compound, system, method, remark, result, observed
step in which adsorbed MoHF4 and adsorbed H react to give adsorbed MoF4 and adsorbed H2 on Mo(110), -, harmonic transition-state theory on r2SCAN+rVV10//rev-vdW-DF2, "the same calculation in rev-vdW-DF2 missed its lab check on barriers; only an estimate, as no saddle converged", "log10 of the forward rate constant in s⁻¹ at 200 °C, per site at unit coverages -7.0; log10 of the forward rate constant in s⁻¹ at 300 °C, per site at unit coverages -3.6; log10 of the forward rate constant in s⁻¹ at 400 °C, per site at unit coverages -1.2; log10(k_rev/s⁻¹) at 300 °C, per site at unit coverages 0.2", -
CH2CHCCH* on Ru(10-11), -, detailed balance with unit sticking on r2SCAN+rVV10//rev-vdW-DF2, the same calculation in rev-vdW-DF2 missed its lab check on binding energies, log10 k_des(200 °C) in s⁻¹ -30.7; log10 k_des(300 °C) in s⁻¹ -22.0; log10 k_des(400 °C) in s⁻¹ -15.9, -
freestanding polar orthorhombic (Pmn2_1) HfO2 (100) slab with 12 cation layers, "Miller indices referred to a 3.4 × 5.1 × 3.8 Å cell, clean surface", r2SCAN+rVV10, not checked against measurements, "effective coordination number (ECoN) of cation layer 1, counted from the surface (average of the two surfaces) 4.9; effective coordination number (ECoN) of cation layer 2, counted from the surface (average of the two surfaces) 6.4; effective coordination number (ECoN) of cation layer 3, counted from the surface (average of the two surfaces) 6.6; effective coordination number (ECoN) of cation layer 4, counted from the surface (average of the two surfaces) 6.7; effective coordination number (ECoN) of cation layer 5, counted from the surface (average of the two surfaces) 6.7; effective coordination number (ECoN) of cation layer 6, counted from the surface (average of the two surfaces) 6.7", -
H_i in a-In-Ga-Zn-O (In:Ga:Zn = 1:3:6), -, r2SCAN, "a learned potential made the glass; not checked against measurements; the RPA puts such levels lower in energy; some of its traps are shallow in r2SCAN, and may ionise in a larger cell", "σ[ε(+1/-1)] over samples, each charge at its lowest-energy site 0.24 eV", -
gas-phase dissociative ionization e⁻ + LaH(OMe)2 → LaH(OMe)⁺ + OCH3 + 2 e⁻, -, B2GP-PLYP-D3(BJ)//ωB97X-D3(BJ), not checked against measurements, thermochemical onset at 0 K 9.94 eV, -
rocksalt scandium nitride, -, rev-vdW-DF2, -, atomic volume 11.3 Å3/atom, volume = 11.39 Å³/atom (diffraction)
clean TiN(100) surface, "C atom (bonded to 2 H and 2 C; one of 2 alike) of intact adsorbed BuSH, adsorbed at an areal density of 0.86/nm²", r2SCAN ΔSCF on r2SCAN+rVV10 geometries, "its lab check passed, but had no case like this; the hole is probably overscreened in this small cell", "C 1s binding energy (referenced to the Fermi level, calibrated to one measured line) 286.56 eV", -
α-cristobalite SiO2(101) with 4.9 single silanols per nm², "reaction O-H* + MoOCl4 → O-MoCl4(OH)* (addition across a double bond), 1.63 nm² cell", rev-vdW-DF2//r2SCAN+rVV10, not checked against measurements; a higher saddle may lie on the way, "activation energy from the adsorbed state 1.05 eV; relative energy of the transition state (zero = separated reactants) 0.29 eV; reverse barrier 0.59 eV; energetic span δE, max(E_j − E_i) with state j after state i 1.05 eV", -